DFT results

Compound; Space group; Case; Theory; Remark; Volume [Å³ per atom]; expt.
Cd5Al3; Amm2, no. 38; -0.5% isotropic strain within the (001) plane; PET-OMat-S (machine-learned potential); doubtful; 21.2; -
BaAg2SnS4; I222, no. 23; -; revPBE; -; 27.4; volume 24.78 Å³/atom (diffraction)
Ni4GeSi3; R3; -3.6% biaxial strain in the (0001) plane; DFT (LDA); -; 10.9; -
Ge5Sn; I-4m2, no. 119; -; vdW-DF-cx; -; 25.8; -
Pb2SiSe4; P21/c, no. 14; [001] axis strained uniaxially by +1%; DFT (r2SCAN); -; 30.0; unstrained Pb2SiSe4 (P21/c): volume 27.97 Å³/atom (diffraction)
cubic SrTiO3; Pm-3m; at 16 GPa; rigid-ion Morse (force field); -; 11.2; SrTiO3 (Pm-3m) at ambient pressure: volume 11.91 Å³/atom (diffraction)
K2IrF6; P-3m1, no. 164; -; DFT (r2SCAN); -; 14.7; volume 15.00 Å³/atom (diffraction)
ScFe4P2; P42/mnm, no. 136; -; DFT-PBE; -; 12.1; -
MnFePtNi; P4mm; -1.6% biaxial strain in the (110) plane; DFT-PBEsol; -; 12.4; -
ZrCo6Ge3Si3; P-6m2, no. 187; [1-100] axis strained uniaxially by -0.8%; DFT (r2SCAN); -; 12.3; -
ThAsSe; P4/nmm; -; DFT-PBEsol; -; 23.4; -
B2 AuZn; Pm-3m; -3.6% biaxial strain in the (001) plane; DFT (r2SCAN); -; 15.7; unstrained AuZn (Pm-3m): volume 15.48 Å³/atom (diffraction)
HfZrO4; Pc, no. 7; -1% isotropic strain within the (100) plane; DFT (LDA); -; 11.1; -
WN; I4/mmm, no. 139; +1.2% isotropic strain within the (001) plane; DFT (LDA); -; 11.5; unstrained WN (P-6m2): volume 10.23 Å³/atom (diffraction)
Ba2SrCr2O6; I4/mmm, no. 139; -; PBE+U; -; 15.2; -
ReMoO6; P4/mmm; at 2.5 GPa; PBE+U; -; 13.6; -
SbGaS2Te; Imm2; -; DFT (r2SCAN); -; 31.0; -
Ta2W3C2N3; Pm, no. 6; -; DFT (LDA); -; 10.2; -
PdCoSe2; R-3m, no. 166; +2.4% isotropic strain within the (0001) plane; PET-OMat-S (machine-learned potential); -; 19.2; -
CsBa2Co2F9; R3m; -; PBE+U; -; 15.8; -
CdInGaSe4; P222, no. 16; -; DFT (r2SCAN); -; 27.7; -
BaHfSi3O9; P-6c2, no. 188; +0.8% isotropic strain within the (0001) plane; PET-MAD-S 1.6 (machine-learned potential); -; 14.3; unstrained BaHfSi3O9 (P-6c2): volume 14.20 Å³/atom (diffraction)
In2AlSb3; P-3m1, no. 164; -; r2SCAN+SOC; -; 26.6; -
SnGeSiO6; P2; -; DFT (r2SCAN); -; 17.2; -
Mg6O4SeS; P-3m1, no. 164; -; DFT-PBEsol; -; 12.3; -
K3TaO8; I-42m; -1.6% biaxial strain in the (001) plane; DFT-PBEsol; -; 14.7; -
CoPdNi2Si8; Cm; -1.6% biaxial strain in the (001) plane; MACE-MPA-0 (machine-learned potential); -; 13.8; -
orthorhombic SiS2; -; -; optB88-vdW; -; 24.4; volume 24.65 Å³/atom (diffraction)
Lu5Sn3; P63/mcm, no. 193; -; DFT (r2SCAN); -; 26.1; -
HfZr3S8; P4/mmm; at 5 GPa; DFT-PBEsol; -; 18.9; -
Fe4CdB4Pb; Cmmm, no. 65; -; DFT-PBE; -; 11.2; -
CdHgV4O8; F-43m, no. 216; -; SevenNet-l3i5 (machine-learned potential); not the ground state; 12.6; -